DFT-LDA run on ordered Ta0.25Nb0.75N (Pmm2) finished: D(E) averaged from about 0.4 eV below to about 0.4 eV above EF = 0.200 states/eV per atom
MACE-MPA-0+D3(BJ) (machine-learned potential) run on In2GaP3 (010) (Imm2), t_film = 6.1 Å finished: surface formation energy = 0.9 J/m^2
HSE03 run on B2Al3P4As (R3m), neutral B on the Al site (site 3 of 3), supercell size: 40 atoms finished: theoretical max. energy gap near EF = 0.759 eV, theoretical HOMO-LUMO gap = 0.759 eV
SCAN run on Au3Cu (Pm-3m) finished: D(E) averaged from about 0.2 eV below to about 0.2 eV above EF = 0.306 states/eV per atom, mean Fermi velocity ⟨vF⟩ = 8.458 10⁵ m/s
GGA-PBE run on trirubidium arsenide (Rb3As) (P6_3/mmc), Ge substituting for As, on 1 of 6 sublattice sites (remark: doubtful) finished: D(E) averaged from about 0.4 eV below to about 0.4 eV above EF = 0.336 states/eV per atom
GGA-PBEsol run on Ga4Al3Sb7 (Cm), neutral vacancy on the Sb sublattice (site 2 of 7), supercell size: 42 atoms, reference: pure elements (remark: doubtful) finished: defect formation energy = 2.9 eV
DFT-LDA run on GeCrTe3 (R-3) finished: net spin moment = 0.6 μB/atom [measured: net moment = 0.6 μB/atom (roughly, at 2 K, by SQUID magnetometry, on a single crystal)]
HSE06@PBE run on Ca3S2Se (11-20) (P-6m2), t_film = 4.0 Å finished: E_vac − E_CBM = 2.2 eV
GGA-PBEsol run on In2AlPAs2 (Imm2) finished: volume per atom = 25 Å^3/atom
r²SCAN run on CrGe2Se3 (Immm) finished: theoretical band gap = 0.0 eV
GGA-PBE run on Ba3Zn2As4 (C2/m) finished: unit-cell edge length a = 17.02 Å, b lattice parameter = 4.523 Å, lattice parameter c = 7.296 Å, density ρ = 5.414 g/cm3, mean nearest-neighbour distance = 2.821 Å, angle between the a and c axes of the conventional cell = 113.1 degrees [measured: a = 16.916, b = 4.497, c = 7.225 Å (single crystal, single-crystal X-ray diffraction, on the paper's own axes)]
PET-OMat-S (machine-learned potential) run on VTaNbC3 (Imm2) finished: volume per atom = 11 Å^3/atom
r²SCAN run on Ta2WRu (P4/mmm), Hf substituting for Ta, 1 in 16 finished: D(E) averaged from about 0.4 eV below to about 0.4 eV above EF = 0.454 states/eV per atom
LAK run on Ga3Al2As2Sb3 (Cm), neutral Sb on the Al site (next to 4 Sb), supercell size: 30 atoms (remark: doubtful) finished: total spin magnetic moment of the cell = 0.218 Bohr magnetons, maximum spin magnetic moment on a single atom = 0.049 Bohr magnetons
HSE run on Bi4S3Te3 (C2/m) (remark: doubtful: the step to a band edge, which was taken from another method's bands, may not hold here) finished: theoretical band gap = 0.0 eV [measured: Bi2Te1.5S1.5 (alloy, R-3m): band gap = 0.2 eV (ARPES at 10-80 K)]
DFT-LDA run on β-trisilicon tetranitride (P6_3/m), S substituting for N (site 2 of 2), on 1 of 16 sublattice sites (remark: doubtful: it includes the strain energy of another functional's geometry) finished: substitutional energy = 5.5 eV